Computed values

With PET-OMAD-S (machine-learned potential), we obtain for ordered Hf0.8Zr0.2N in R-3m, no. 166 a bulk modulus of 259 GPa.
With PET-OMat-S (machine-learned potential), we obtain for PbSiGe2 in Pm, no. 6 (P1 order with 67% unlike pairs) a bulk modulus of 48 GPa.
Calculations on NiPtCoCu in Pmmm, no. 47 with PET-OMat-S (machine-learned potential) yield a bulk modulus of 172 GPa.
With PBE, we obtain for ordered ZnSe0.5Te0.5 in P3m1, no. 156 a bulk modulus of 49 GPa.
With PBEsol, we obtain for Hg2ZnSTe2 in P3m1, no. 156 (on the lattice of CdHg2STe2) a bulk modulus of 34 GPa.
Calculations on ordered GaSb0.75P0.25 in P-43m, no. 215 with LDA yield a bulk modulus of 62 GPa.
With MACE-MPA-0 (machine-learned potential), we obtain for Zr5C2P3 in R-3m a bulk modulus of 163 GPa.
Calculations on ordered InP0.25As0.75 in Amm2, no. 38 with r2SCAN yield a bulk modulus of 60 GPa.
With PBEsol, we obtain for AlGa5As5Sb in P3m1, no. 156 a bulk modulus of 65 GPa.
Calculations on L21 SnFeRu2 with AM05 yield a bulk modulus of 222 GPa.
With PBE, we obtain for antiperovskite SnCa3O in Pm-3m, no. 221 a bulk modulus of 55 GPa.
With PET-OMat-S (machine-learned potential), we obtain for SnPbS2 in R-3m, no. 166 a bulk modulus of 54 GPa.
With PET-MAD-S 1.6 (machine-learned potential), we obtain for Al4YN5 in R-3m, no. 166 a bulk modulus of 222 GPa.
Calculations on hexagonal GaN with PET-MAD-S 1.6+D3(BJ) (machine-learned potential) yield a bulk modulus of 193 GPa. In experiments on GaN (P63mc), the bulk modulus is 210 GPa (hexagonal, Voigt average of measured single-crystal stiffnesses).
With PET-OMAD-S (machine-learned potential), we obtain for InGaAsBi in Pmm2, no. 25 a bulk modulus of 45 GPa.
With SevenNet-0 (machine-learned potential), we obtain for Ni3Co3Fe2 in Pmmm, no. 47 a bulk modulus of 155 GPa.
Calculations on zinc-blende NiN with PBEsol yield a bulk modulus of 238 GPa.
Calculations on ZrSi5Ge5C in Cm, no. 8 with PET-OMAD-S (machine-learned potential) yield a bulk modulus of 86 GPa.
Calculations on ordered Hf0.25Zr0.75O2 in C222, no. 21 with PBEsol yield a bulk modulus of 185 GPa.
With PET-OMAD-S (machine-learned potential), we obtain for HfZrN2 in C2/m a bulk modulus of 256 GPa.
Calculations on rock-salt TaN with PBE yield a bulk modulus of 333 GPa. Experimentally, TaN (P-6m2) has a bulk modulus of 351 GPa (powder, in situ high-pressure X-ray diffraction).
With GFN1-xTB (tight binding), we obtain for Ga3InAs4 in P-43m a bulk modulus of 61 GPa.
With MACE-MPA-0 (machine-learned potential), we obtain for TiSi in Fm-3m, no. 225 a bulk modulus of 114 GPa.
With r2SCAN, we obtain for beta-HgS in F-43m a bulk modulus of 58 GPa. As measured, HgS (cinnabar, P3121) has a bulk modulus of 19.4 GPa (powder, compressibility data).
Calculations on CsCl-type PdMg in Pm-3m with PBEsol yield a bulk modulus of 104 GPa.
With PET-OMAD-S (machine-learned potential), we obtain for CdAs in P63/mmc, no. 194 a bulk modulus of 69 GPa.
Calculations on ordered CuGa0.25Al1.75 in R3m, no. 160 with MACE-MPA-0 (machine-learned potential) yield a bulk modulus of 96 GPa.
With PET-OMAD-S (machine-learned potential), we obtain for Ti2VCN2 in Imm2 a bulk modulus of 272 GPa.
Calculations on Hg3Mg2S4Se in R3m, no. 160 with SevenNet-0 (machine-learned potential) yield a bulk modulus of 47 GPa.
With MACE-MPA-0 (machine-learned potential), we obtain for Au7Zn in P2/m a bulk modulus of 125 GPa.
Calculations on rock-salt BiLa (on the lattice of LaSb) with PBE yield a bulk modulus of 60 GPa. Experimentally, BiLa (rock salt (B1), Fm-3m) has a bulk modulus of 52 GPa (powder, high-pressure synchrotron XRD).
Calculations on Mo in Im-3m, no. 229 with PBEsol yield a bulk modulus of 279 GPa. As measured, it has a bulk modulus of 264 GPa (bcc).